Calculated properties

A neutral In-on-Ir antisite defect in rhombohedral Mg2IrInO6 [R3, No. 146] (40-site supercell) was studied in HISS (remark: not the ground state), where its calculated widest gap near the Fermi level equals 1.917 eV, its calculated gap between filled and empty levels equals 0.391 eV, its net spin moment of the cell equals 8 μB and its largest spin moment on one atom equals 1.338 μB.
The neutral O vacancy (next to 4 In) in hexagonal In3AlO6 [P-6m2, No. 187] (30-site supercell) was studied in GW (G0W0 from r²SCAN), where its calculated widest gap near the Fermi level equals 2.878 eV and its calculated gap between filled and empty levels equals 2.878 eV.
A Co-on-Au substitution (site 2 of 2) in orthorhombic ScAuO3 [Cmmm, No. 65] (substituted fraction x = 1/6) was studied in HSE06, where its calculated widest gap near the Fermi level equals 2.342 eV, its calculated gap between filled and empty levels equals 2.342 eV, its net spin moment of the cell equals 2 μB and its largest spin moment on one atom equals 1.840 μB.
Within BLYP, a neutral Sc vacancy in Sc6InN7 [R-3] (28-atom cell) (remark: doubtful: the moment doesn't fit the electron count, so bands are partly filled on this k-mesh) is found to have a calculated widest gap near the Fermi level of 1.135 eV and a calculated gap between filled and empty levels of 0.000 eV.
A S-on-O substitution (site 2 of 4) in monoclinic SrBi2O4 [C2/m, No. 12] (with 6.25% sulfur) was studied in r²SCAN0, where its calculated widest gap near the Fermi level equals 4.273 eV and its calculated gap between filled and empty levels equals 4.273 eV.
Within TPSSh, trigonal LiBaInCl6 [P312, No. 149] is found to have a calculated widest gap near the Fermi level of 4.896 eV and a calculated gap between filled and empty levels of 4.896 eV.
Within PBEsol+D3(BJ), AgGaGeSe4 [I-4] is found to have a calculated widest gap near the Fermi level of 1.116 eV and a calculated gap between filled and empty levels of 1.116 eV. When AgGaGeSe4 (tetragonal) is measured, the band gap is 2.27 eV.
Within r2SCAN, a Hf-on-Ti substitution in tetragonal KLaTi2O6 [P4/mmm, No. 123] (substituted fraction x = 1/8) is found to have a calculated widest gap near the Fermi level of 2.310 eV and a calculated gap between filled and empty levels of 2.310 eV.
Within LDA, InSiTe3 [P-31m] is found to have a calculated widest gap near the Fermi level of 0.288 eV and a calculated gap between filled and empty levels of 0.288 eV.
A neutral Se interstitial in orthorhombic Sb2SeTe2 [Pnma, No. 62] (40-site supercell) was studied in HSE06 (remark: doubtful), where its calculated widest gap near the Fermi level equals 0.663 eV and its calculated gap between filled and empty levels equals 0.663 eV. In experiments on undoped Sb2SeTe2 (alloy, R-3m), the band gap is 0.42 eV (98 K, FTIR).
An I-on-Te substitution in hexagonal Na3TeH [P63/mmc, No. 194] (substituted fraction x = 1/6) was studied in HSE06, where its calculated widest gap near the Fermi level equals 3.093 eV and its calculated gap between filled and empty levels equals 0.000 eV.
Within evGW@r²SCAN, a Re-on-Al substitution (4-fold site) in θ-Al2O3 (with 12.5% rhenium) is found to have a calculated widest gap near the Fermi level of 3.907 eV and a calculated gap between filled and empty levels of 3.907 eV. Experiment gives undoped Al2O3 (θ, C2/m) a band gap of 7.4 eV.
Within HSE06, a neutral Hf-on-Sn antisite defect in a sheet of HfSnPtSe6 (36-site supercell) is found to have a calculated widest gap near the Fermi level of 1.579 eV and a calculated gap between filled and empty levels of 1.579 eV.
A neutral I interstitial in Li2TlI3 [P-4m2] (48-atom cell) was studied in DD-r²SCANH (remark: doubtful), where its calculated widest gap near the Fermi level equals 1.753 eV.
Within r²SCAN+D3(BJ), La2SnI2 [R-3m] is found to have a calculated widest gap near the Fermi level of 0.453 eV and a calculated gap between filled and empty levels of 0.453 eV.
hexagonal Ni2Mo3O8 [P63mc, No. 186] was studied in HSE06 (remark: doubtful), where its calculated widest gap near the Fermi level equals 2.756 eV. Experiment gives Ni2Mo3O8 (P63mc) a band gap of 1.7 eV (polar hexagonal A2Mo3O8 (kamiokite type), single crystal, optical transmittance).